First-principles data

- Sr2CaO3 (P-3m1), +0.5% biaxial strain in the (0001) plane: rSCAN strain-induced change in total energy 0.437 meV atom⁻¹, mean biaxial stress (tension positive) 0.969 GPa
- gahnite (zinc aluminate), -3% (110) biaxial strain: rigid-ion Morse (force field) atomic volume 9.0 A^3/atom [lab value: unstrained ZnAl2O4 (Fd-3m): volume = 9.46 Å³/atom (diffraction)]
- orthorhombic Ca₂K₂IBr₅ (#38): PET-OMat-S+D3(BJ) (machine-learned potential) bulk elastic modulus 20 GPa
- TaB (Cmcm), +4.5% shear strain between [100] and [010]: HSE06 electronic density of states near the Fermi level (within about 0.2 eV) 0.181 states/eV per atom, average Fermi velocity 7.404 10⁵ m/s, strain-induced change in total energy 18.09 meV atom⁻¹, stress in shear 11.58 GPa
- Rb2H4SeSI2 (Pmm2): r2SCAN D_calc 2.665 g/cm³, mean nearest-neighbour distance 2.116 Å, lattice parameter a 5.250 Å, lattice parameter b 10.10 Å, c-axis length 6.344 Å, mean bond length at the Se site for 2-fold coordination 1.479 Å
- In2TeSe (R3m): PBEsol+D3 elastic tensor component C44 13.19 GPa, Poisson's ratio (Voigt–Reuss–Hill average) 0.290
- YNi3Cu2 (P6/mmm): HSE06 enthalpy of formation -0.19 eV per atom
- monoclinic aluminum orthoniobate (#12), uniaxial strain ε = -1.5% along [010]: r2SCAN ε(0) 11.9 [lab value: unstrained AlNbO4 (C2/m): static permittivity = 12 (ceramic, microwave frequency)]
- rhombohedral zirconium disulphide (#166): HISS+SOC calculated Eg (direct) 2.900 eV
- HgMgSe2 (Pmc21): r2SCAN (remark: without LO-TO splitting) highest phonon wavenumber at q = 0 (without LO–TO splitting) 281 cm^-1
- monoclinic ditin trisulfide (#12): r2SCAN+rVV10 lattice parameter a 6.671 Å, lattice parameter b 3.849 Å, c-axis length 9.258 Å, D_calc 4.801 g/cm³, mean nearest-neighbour distance 2.644 Å, mean bond length at the S site for 3-fold coordination 2.670 Å [lab value: Sn2S3 (ottemannite, Pnma): density = 4.87 g/cm³ (synthetic)]
- cubic Ba₂ScRuO₆ (barium scandium ruthenium oxide) (#225): r2SCAN (remark: not the ground state; doubtful: differences from other cells or methods may come from unequal k-meshes, smearings or other settings) largest on-site spin moment 1.563 μB [lab value: ordered moment = 2.04 μB (for Ru, 3 K, neutron powder diffraction)]
- monoclinic NbRb₂CsSe₃Te (#8), uniaxial strain ε = +1% along [010]: PBEsol (remark: without LO-TO splitting) highest phonon wavenumber at q = 0 (without LO–TO splitting) 317 cm^-1
- Li2Ga2SSe3 (C2): HSEsol calculated band-gap energy 3.40 eV
- orthorhombic molybdenum diphosphide (#36), biaxially strained by +2% in the (100) plane, cell otherwise fixed: vdW-DF3-opt1 electronic density of states near the Fermi level (within about 0.2 eV) 0.171 states/eV per atom, strain-induced change in total energy 16.00 meV atom⁻¹, mean biaxial stress (tension positive) 8.329 GPa
- Ge2SSe3 (Cm): r2SCAN+D3(BJ) enthalpy of formation -0.31 eV per atom
- orthorhombic Sc₂SSe₂ (#71), -1.5% (001) biaxial strain: PBEsol atomic volume 21.7 A^3/atom
- TaNb2Au6In3 (Cmmm): LDA (remark: doubtful: it includes the strain energy of another functional's geometry) enthalpy of formation -0.14 eV per atom
- tetragonal BaCu₂As₂ (barium copper arsenide) (#123): rev-vdW-DF2 atomic volume 21.5 A^3/atom
- monoclinic Ti-Li-Zn-Sn compound Ti₆LiZn₂Sn₃ (#12): HSE06 atomic volume 17.2 A^3/atom
- PtAg4Sn (C2/m): HSE06 atomic volume 17.8 A^3/atom
- orthorhombic FeAs₂O (#26), uniaxial strain ε = -1.2% along [100]: PBEsol+DMFT maximum dynamically screened moment of a d shell in the paramagnetic state 3.761 μB, largest instantaneous d-shell moment m_inst 3.803 μB
- monoclinic Rb₂SrCd₂S₄ (rubidium strontium cadmium sulfide) (#12), biaxially strained by +2% in the (001) plane, cell otherwise fixed: HSE06 calculated band-gap energy 2.68 eV
- monoclinic Eu₂HfZrP₄ (europium hafnium zirconium phosphide) (#10): PBEsol (remark: not the ground state) D_calc 7.096 g/cm³, mean nearest-neighbour distance 2.686 Å, lattice parameter a 6.616 Å, lattice parameter b 3.821 Å, c-axis length 6.824 Å, cell angle beta (conventional cell) 108.9 °